Calculated properties

Q: What does TM give for Sn substituting for Bi in La3CoBi [I4/mcm] (1 in 6) (remark: doubtful: it includes the strain energy of another functional's geometry)?
A: The ΔE$_{sub}$ is 0.2 eV.

Task: estimate the PET-OMat-S (machine-learned potential) result for orthorhombic ordered In$_{0.5}$Ga$_{0.5}$Se$_{0.25}$S$_{0.75}$ [Fmm2, No. 42] (remark: doubtful: the cell and its end members may not have kept one structure).
Answer: mixing enthalpy with respect to I4/mcm InGaSe$_{2}$ and I4/mcm InGaS$_{2}$ 2.350 meV per atom

Q: What does ωB97X give for Cs$_{2}$AgFeCl$_{6}$ double perovskite (remark: not the ground state)?
A: The calculated largest spacing between adjacent energy levels near the Fermi level is 6.522 eV, the calculated E$_{gap}$ (HOMO-LUMO) is 6.522 eV and the maximum local spin moment is 4.068 μB.
Experimentally, it has a band gap of 1.6 eV (cubic double perovskite, UV-Vis diffuse reflectance) and an ordered moment of 3.5 μB (for Fe, 1.5 K, neutron powder diffraction).

Q: What does GW (G0W0 from PBE) give for GeSi7 [Pmma]?
A: The calculated largest spacing between adjacent energy levels near the Fermi level is 0.938 eV and the calculated E$_{gap}$ (HOMO-LUMO) is 0.938 eV.